Compound & Space group & System & Functional & Remark & Result & experiment \\
\hline
zinc blende aluminum monophosphide & F-43m, cubic & uniaxial strain ∥ [110]: +2% & rSCAN & - & total energy per atom referenced to zero strain 3.322 meV atom⁻¹; uniaxial stress (tension positive) 2.635 GPa & - \\
rhombohedral Cd4HgSeTe4 & R3m, rhombohedral & - & Stillinger-Weber (force field) & - & bulk elastic modulus 45 GPa & - \\
cubic rubidium lithium oxide RbLiO & F-43m, cubic & - & MVS & - & conduction-band effective mass 0.46 mₑ & - \\
tetragonal Pd5Sn7 intermetallic & I4mm, tetragonal & -4.5% strain along [100], no Poisson relaxation & r2SCAN & without LO-TO splitting & maximum zone-center phonon frequency (no LO-TO splitting) 218 cm-1 & - \\
hexagonal cesium gadolinium oxide CsGdO2 & P6_3/mmc, hexagonal & - & HSE06 & without LO-TO splitting & maximum zone-center phonon frequency (no LO-TO splitting) 466 cm-1 & - \\
monoclinic aluminium orthovanadate & P2/c, monoclinic & - & HSE06 & - & calculated minimum direct band gap 2.858 eV & - \\
monoclinic Ti2Cu3 intermetallic & C2/m, monoclinic & cell parameters taken from Ti2Pd3 & EAM (force field) & - & minimum optical phonon frequency ω_min at the Γ point (imaginary modes negative) 102.5 cm-1 & - \\
triclinic Ag2Zn2In2Se3S3 & P1, triclinic & - & PBEsol & doubtful: it relaxed to a cell whose proportions differ from the given one's by over 8% & mean atomic volume 23.8 Å³/atom & - \\
orthorhombic niobium vanadium oxide NbVO5 & Pmn2_1, orthorhombic & - & vdW-DF3-opt1 & - & mean atomic volume 13.0 Å³/atom & - \\
orthorhombic AgNCO & Cmcm, orthorhombic & ε_biax = +2% in the (100) plane, all other strains zero & HSE06+D3 & doubtful: it relaxed to a cell whose proportions differ from the given one's by over 8% & calculated VBM–CBM gap 3.50 eV & unstrained AgNCO (Cmcm): optical gap = 4.0 eV (optical) \\
FeCoNi2 & P4/mmm & -1% biaxial strain in the (001) plane & PBEsol & - & minimum optical phonon frequency ω_min at the Γ point (imaginary modes negative) 201.4 cm-1 & - \\
trigonal Rh2In2Sn intermetallic & P-3m1, trigonal & - & HSE06 & without LO-TO splitting & maximum zone-center phonon frequency (no LO-TO splitting) 197 cm-1 & - \\
triclinic Ag4Zn2Si2Se5S3 & P1, triclinic & - & HSE06 & doubtful: it includes the strain energy of another functional's geometry & mixing enthalpy with respect to Pc Ag2ZnSiS4 and Pc Ag2ZnSiSe4 -0.368 meV atom⁻¹ & - \\
δ′-NbN & P63/mmc & - & PET-OMAD-S (machine-learned potential) & - & G_VRH 171.6 GPa; VRH Young's modulus 431.0 GPa; C11 504.8 GPa; C12 194.6 GPa; C13 178.5 GPa; C33 535.0 GPa & NbN (hexagonal epsilon, P63/mmc): shear modulus = 201 GPa (ceramic, 300 K, ultrasonic measurements); NbN (ε, hexagonal, P63/mmc): Young's modulus = 480 GPa \\
triclinic Mg2Cd2Se2TeS & P1, triclinic & - & PBEsol & - & polycrystalline P-wave velocity 3.918 km s⁻¹; polycrystalline transverse sound velocity 1.832 km s⁻¹; Debye temperature (elastic) 203.1 K & - \\
tetragonal calcium magnesium silicide & P4/nmm, tetragonal & - & PBEsol & - & minimum optical phonon frequency ω_min at the Γ point (imaginary modes negative) 138.4 cm-1 & - \\